## 2H-CuInO2 (No. 194)
DFT-PBEsol results
computed direct band gap: 0.691 eV

## BiSbTe3 (No. 160), sheet, N = 2 layers
DFT (LDA) results
computed direct band gap: 0.451 eV

## TiSiN2O (No. 9), (010) surface plane, 11.6 Å thick film
hybrid DFT (HSE06) results
computed direct band gap: 3.062 eV

## Bi4PO4Cl (C2/m)
DFT-PBEsol results
computed direct band gap: 0.247 eV

## K2MgH2F2 (I4/mmm), (001) surface, 13.3 Å film
PBE+D3(BJ) results
remark: doubtful
computed direct band gap: 4.776 eV

## MgS2 (No. 166), (11-20) surface plane, 7.9 Å thick film
hybrid DFT (HSE06) results
computed direct band gap: 2.405 eV

## zinc-blende HfC, (110) surface plane, 10.7 Å thick film
DFT (LDA) results
remark: doubtful: the gap is so narrow that the bands may be crossed or inverted
computed direct band gap: 0.331 eV

## rutile-type SiO2
SCAN results
computed direct band gap: 5.877 eV
observed: optical gap = 8.75 eV (single crystal, 290 K, optical absorption threshold)